{"compound": "niobium disulfide (NbS₂)", "system": "2D slab", "method": "WC", "density of states within about 0.2 eV of the Fermi energy [states/eV per atom]": 0.866, "average in-plane Young's modulus of the sheet [N/m]": 93.28}
{"compound": "Sr2ZnWO6", "space_group": "P21/c", "system": "+0.75% biaxial strain in the (001) plane", "method": "WC", "mean atomic volume [A^3/atom]": 12.6, "measured": "unstrained Sr2ZnWO6 (P21/c): volume = 12.52 Å³/atom (diffraction)"}
{"compound": "In4S3Se3", "space_group": "P2/m", "system": "+3% biaxial strain in the (001) plane", "method": "optB88-vdW", "remark": "doubtful: the gap is so narrow that the bands may be crossed or inverted", "computed smallest direct gap [eV]": 0.134}
{"compound": "trigonal TiZr₂O₆", "space_group": "No. 164", "system": "6 GPa", "method": "BLYP", "computed energy band gap [eV]": 1.99}